Simulation summary

| Crystal | Symmetry | System | Method | Remark | Result | observed |
|---|---|---|---|---|---|---|
| cubic LiCd3 | Pm-3m, cubic | - | DFT (PBE) | - | E_form -0.16 eV/atom | - |
| monoclinic ordered CdSe0.8Te0.2 | Cm, monoclinic | neutral V_{Se} defect (site 4 of 4), 30-atom cell | LAK | - | calculated widest DOS gap near the Fermi level EF 0.635 eV; calculated energy gap between occupied and unoccupied states 0.635 eV | CdSe0.8Te0.2 (alloy, P63mc): band gap = 1.56 eV (film, optical absorption) |
| rhombohedral ordered TlCl0.5Br0.5 | R-3m, rhombohedral | (11-20) slab, 6.8 Å film | vdW-DF-C09 | - | electron affinity 3.38 eV | - |
| monoclinic InGaAlP3 | Cm, monoclinic | - | DFT (PBE) | - | unit-cell parameter a 13.25 Å; b-axis length 3.991 Å; cell parameter along the c axis 5.658 Å | - |
| Sc2SeTe2 | R-3m | - | PBE+D3(BJ) | - | density of states N(E) averaged over approximately EF ± 0.2 eV 0.113 states/eV per atom | - |
| Ge2SeTe | P21/m | sheet, 2 layers | PBE0@PBE | doubtful: the cells may differ in a second way, such as a distortion that only some of them made, so their differences needn't come from the stated change | ionization potential (IP) 4.65 eV | - |
| monoclinic InGaAl2P4 | Cm, monoclinic | - | vdW-DF-cx | - | calculated E_gap 1.41 eV | - |
| trigonal BiSb2Te3 | P3m1, trigonal | Se_{Te} defect (site 2 of 6), 1 in 18 | MACE-MPA-0+D3(BJ) (machine-learned potential) | - | ΔE_sub -0.17 eV | - |
| orthorhombic FePtPdNi | Pmmm, orthorhombic | - | DFT (PBE) | - | density of states N(E) averaged over approximately EF ± 0.4 eV 0.897 states/eV per atom; spin polarization around the Fermi energy -50.39 %; maximum local spin moment 3.078 Bohr magnetons | - |
| GaS | - | sheet | DFT-LDA | - | electron affinity 3.81 eV | - |
| monoclinic Sb2SeTe2 | Cm, monoclinic | - | DFT (PBE) | - | shortest interatomic contact 2.782 Å | - |
| MnCoF4 | - | (100) film, about 10 Å thick ({110} on the underlying tetragonal axes), with Br for the outermost F | PBE+U | - | ionization potential (IP) 5.04 eV | - |
| ordered Zr0.5Ti0.5Si | - | (100) surface slab, about 7 Å thick (on the ordered crystal's own axes) | DFT (PBEsol) | - | work function φ 3.79 eV | - |
| rhombohedral CaZnO2 | R-3m, rhombohedral | (11-20) slab, 6.4 Å film | DFT (PBEsol) | - | surface energy 1.25 J/m2 | - |
| Td-TaIrTe4 | - | nanosheet, 1 layer | r2SCAN+D3(BJ) | - | average distance from each atom to its closest neighbor 2.694 Å; thickness between the outermost atoms 4.001 Å; unit-cell parameter a 3.778 Å; b-axis length 12.53 Å | - |
| cubic NiSiAs | F-43m, cubic | (1 1 0) slab, 9.9 Å film | revPBE | doubtful: it includes the strain energy of another functional's geometry | surface energy 0.52 J/m2 | - |